DFT results

Within DFT (r2SCAN), B2 LaMg (space group Pm-3m) is found to have a total density of states (TDOS) at E$_{F}$ of 1.06 per eV per atom.
Within DFT (r2SCAN), orthorhombic Cs2 Te3 (space group Cmc2$_{1}$) is found to have a mean atomic volume of 47 A^3/atom.
cubic K1 O3 Ru1 (space group Pm$\bar{3}$m) was studied in DFT (r2SCAN), where its calculated lowest direct bandgap equals 0.27 eV.
Within hybrid DFT (HSE06), HfONH (space group I4/m) is found to have a calculated lowest direct bandgap of 4.44 eV.
RbOsCl6 (space group R-3) was studied in hybrid DFT (HSE06), where its calculated bandgap equals 2.5 eV.
trigonal Ag1 I3 Li2 (space group P$\bar{3}$m1) was studied in DFT (r2SCAN), where its ion-clamped dielectric constant (r²SCAN) equals 4.55.
Within r2SCAN+rVV10, MgIn2Te4 (space group I-42m) is found to have a ρ of 5.17 g/cm^3, a signed distance to the hull of all other phases (positive above) of -7 meV per atom and a cohesive energy per atom of 3.05 eV/atom. In experiments on MgIn2Te4 (I-42m), the density is 5.39 g/cm³ (β-Cu2HgI4 type).
tetragonal P1 S1 Zr1 (space group P4/nmm) (non-spin-polarized) was studied in DFT (r2SCAN), where its shear modulus equals 55 GPa and its modulus of elasticity in tension equals 144 GPa.
monoclinic Fe1 Ni1 O5 V1 (space group C2/c) was studied in r2SCAN+U, where its maximal altermagnetic spin-splitting energy equals 0.35 eV, its mean altermagnetic spin-splitting energy ⟨ΔE⟩ equals 0.076 eV and its energy of the lowest non-altermagnetic order relative to the lowest altermagnetic order equals 23.7 meV per magnetic atom.
RbBa4Sb3O (space group I4/mcm) was studied in r2SCAN+rVV10, where its shear modulus equals 18 GPa and its modulus of elasticity in tension equals 45 GPa.
Within r2SCAN+rVV10, orthorhombic Au1 In1 Se2 (space group Pccm) is found to have a mean atomic volume of 27 A^3/atom.
orthorhombic C2 Dy1 Mn1 (space group Amm2) was studied in DFT (r2SCAN), where its mean atomic volume equals 13 A^3/atom.
NiAl2 (space group Pnma) was studied in DFT (r2SCAN), where its mean atomic volume equals 13 A^3/atom.
ScPtBi (space group F-43m) was studied in DFT (r2SCAN), where its B$_{0}$ equals 110 GPa.
monoclinic Lu2 O5 Os1 (space group C2/m) was studied in DFT (r2SCAN), where its B$_{0}$ equals 179 GPa.
monoclinic Cl5 Fe1 K2 (space group C2/c) was studied in r2SCAN+rVV10, where its mean atomic volume equals 27 A^3/atom.
Rb3K7Cd3O8 (space group Cm) was studied in DFT (r2SCAN), where its mean atomic volume equals 20 A^3/atom.
Within DFT (r2SCAN), arsenopyrite-type FeAsSe is found to have a shear modulus of 111.9 GPa and a modulus of elasticity in tension of 263 GPa.
Within DFT-PBE, Ca5Ag3 (space group I4/mcm) is found to have a net spin moment of 0.0 μB/atom.
Within r2SCAN+U, tetragonal Cr1 F4 Li2 (space group I$\bar{4}$) is found to have a mean atomic volume of 12 A^3/atom.
trigonal Bi1 Mn1 O6 Ta1 (space group P$\bar{3}$1c) was studied in derived from a Pourbaix diagram (r2SCAN+U, with tabulated energies of ions and oxides), where its largest thermodynamic driving force for aqueous decomposition at pH 0 over the 1.23 to 1.8 V potential window, normalized per Mn atom equals 0.95 eV.
Within DFT-PBE, orthorhombic Mg3 Ni2 Sb1 (space group Fmm2) is found to have a net spin moment of 0.0 μB/atom.
Within DFT (r2SCAN), CaCdS2 (space group P3m1) is found to have a net spin moment of 0.0 μB/atom.
monoclinic Cr1 Cs1 Te3 Tl2 (space group Pm) was studied in DFT (r2SCAN), where its calculated lowest direct bandgap equals 0.51 eV.
tetragonal Al4 Ca1 Ir1 Si2 (space group P4/mmm) was studied in DFT (r2SCAN), where its B$_{0}$ equals 102 GPa.
orthorhombic K1 Mg1 Na1 Te2 (space group Ima2) was studied in DFT-PBE, where its net spin moment equals 0.0 μB/atom.
Within DFT (r2SCAN), cubic uranium mononitride (space group Fm$\bar{3}$m) (non-spin-polarized) is found to have a ΔH$_{f}$ of -1.4 eV/atom. In the lab, UN (Fm-3m) shows a formation enthalpy of -294.6 kJ/mol (298 K).
rhombohedral Ca2 Na13 P3 U2 (space group R$\bar{3}$m) was studied in DFT (r2SCAN), where its mean atomic volume equals 35 A^3/atom.
Within DFT (r2SCAN), hexagonal Fe1 Pt3 Zr5 (space group P6$_{3}$/mcm) is found to have a largest site-resolved magnetic moment of 1.75 μB, a magnetization of 0.00 T, an absolute value of the spin polarization at E$_{F}$ of 0.0 % and an energy of the lowest non-ferromagnetic order relative to the ferromagnetic state of -13 meV per magnetic atom.
tetragonal Fe2 Ga1 Mn1 (space group P4/mmm) (non-spin-polarized) was studied in DFT (r2SCAN), where its B$_{0}$ equals 254 GPa.
Within a Pourbaix diagram (r2SCAN, with tabulated energies of ions and oxides), olivine-type LiScSiO$_{4}$ is found to have a log10 solubility (mol/kg) at pH 13 and 1 V of -2.0.
tetragonal F2 H5 P1 (space group P$\bar{4}$2$_{1}$m) (compare: mixture) was studied in PBEsol against the same mixture, where its energy above the competing phase assemblage at the GGA-PBEsol level equals -1 meV per atom.